With PBEsol, we obtain for monoclinic GaAl7P7As (Cm, monoclinic) a calculated max. energy gap near EF of 1.349 eV and a calculated occupied-unoccupied gap of 1.349 eV.
With HSE06, we obtain for a niobium-on-calcium substitution in orthorhombic Ca2Al2O5 (Ima2, orthorhombic) (1 in every 8 substituted) a cell parameter a of 14.26 Å, a lattice parameter b of 5.418 Å, a c of 5.255 Å, an average distance from the dopant site to its 7 nearest neighbors of 2.404 Å and a ΔV_atom/V_atom of -0.052 %.
With LDA, we obtain for the (1 1 0) face of cubic MnPtCuAl (F-43m, cubic) (film thickness 10.6 Å) a calculated energy gap of 0.0 eV.
With r²SCAN, we obtain for an indium-on-lead substitution in cubic Pb2TiNbO6 (Fm-3m, cubic) (1 in every 8 substituted) a substitutional energy of -0.1 eV.
Calculations on tetragonal Sc2CrPt9 (P4/mmm, tetragonal) with PBEsol+DMFT yield a maximum dynamically screened moment of a d shell in the paramagnetic state of 3.779 μ_B and a largest equal-time local magnetic moment of any d shell of 3.970 μ_B.
Calculations on tetragonal HfAsP (P4/nmm, tetragonal) with r²SCAN+SOC yield a density of electronic states g(E) within roughly 0.4 eV on either side of the Fermi level of 0.307 states/eV per atom.
Calculations on a two-dimensional crystal of monoclinic Hf2S2SeTe (Pm, monoclinic) (1 ML) with r²SCAN+D3(BJ) yield an energy of cleavage of 0.3 J m-2.
With vdW-DF2, we obtain for the (0 1 0) face of monoclinic Ag2HgSiSe3Te (Cm, monoclinic) (film thickness 16.7 Å) an electron affinity χ of 5.0 eV.
With r²SCAN, we obtain for the (1 0 0) face of tetragonal CaMnRuGe2 (I-4m2, tetragonal) (film thickness 8.0 Å) (remark: doubtful: it includes the strain energy of another functional's geometry) a specific surface energy of 1.5 J m-2.
With GAM, we obtain for tetragonal Co2PtPd (P4/nmm, tetragonal) a net magnetization of 1.2 μB/atom.
With PET-OMat-S+D3(BJ) (machine-learned potential), we obtain for orthorhombic HgSe (Pnma, orthorhombic) a Hill-averaged shear modulus GH of 11.05 GPa, a polycrystalline Young's modulus (Hill) of 28.49 GPa and a Poisson's ratio from the Hill-averaged bulk and shear moduli of 0.290. Experimentally, HgSe (F-43m) has a shear modulus of 14.8 GPa (isotropic average of measured elastic constants) and a Poisson's ratio of 0.361 (isotropic average of measured elastic constants).
Calculations on Si substituting for B in CuBSSe (I212121) (1 in 10) with r²SCAN+rVV10 yield a substitutional energy of 1.7 eV.
With r²SCAN, we obtain for monoclinic LiHg23Se12Te12 (Cm, monoclinic) a cell parameter a of 7.786 Å, a lattice parameter b of 13.49 Å and a c of 29.50 Å.
Calculations on monoclinic Au6Ag2In (C2/m, monoclinic) with PBEsol yield a lowest Γ-point phonon frequency excluding acoustic modes (imaginary reported as negative) of 45.84 cm^-1.
Calculations on monoclinic Rh8CoNi (P2/m, monoclinic) with HSE06 (remark: doubtful) yield a mean atomic volume of 13 Å³/atom.
Calculations on the (100) surface of Y2Rh2Zn (Immm) (10.2 Å film) with HSE06 (remark: doubtful) yield a density of electronic states g(E) within roughly 0.2 eV on either side of the Fermi level of 0.421 states/eV per atom.